Q: What does PET-MAD-S 1.6 (machine-learned potential) give for Ba2SnTiO6 [Fm-3m]?
A: The mean atomic volume is 13.4 Å^3/atom.

Task: estimate the SevenNet-l3i5 (machine-learned potential) result for Sn3GeSi2 [P3m1] (+0.5% biaxial strain in the (10-10) plane).
Answer: mean atomic volume 28.5 Å^3/atom

Q: What does MACE-MPA-0+D3(BJ) (machine-learned potential) give for strontium titanate (SrTiO3) [P63/mmc] (+2% [1-100] uniaxial strain)?
A: The mean atomic volume is 12.5 Å^3/atom.
Measurements on unstrained SrTiO3 (Pm-3m) find a volume of 11.91 Å³/atom (diffraction).

Task: estimate the DFT-LDA result for MnCoPdNi [Pmm2] (ε_biax = -3% in the (001) plane) (remark: doubtful).
Answer: mean atomic volume 11.0 Å^3/atom